At the PET-OMat-S (machine-learned potential) level, Ta (Im-3m) shows a Hill shear modulus of 34.41 GPa, an E_Hill of 97.27 GPa, a C11 of 226.3 GPa, a C12 of 167.9 GPa, a C44 of 38.42 GPa and a Poisson's ratio (Hill) of 0.413. In the lab, Ta (Im-3m) shows a shear modulus of 68.9 GPa, a Young's modulus of 190 GPa (bcc, 293 K), a C11 of 260.9 GPa (single crystal, 300 K), a C12 of 154.5 GPa (bcc, 298 K), a C44 of 82 GPa (single crystal, 300 K) and a Poisson's ratio of 0.35 (body-centered cubic).
At the DFT-PBEsol level, MgGeO₃ ilmenite shows a Hill shear modulus of 99.78 GPa, an E_Hill of 252.2 GPa, a C11 of 357.1 GPa, a C12 of 138.1 GPa and a C13 of 84.38 GPa.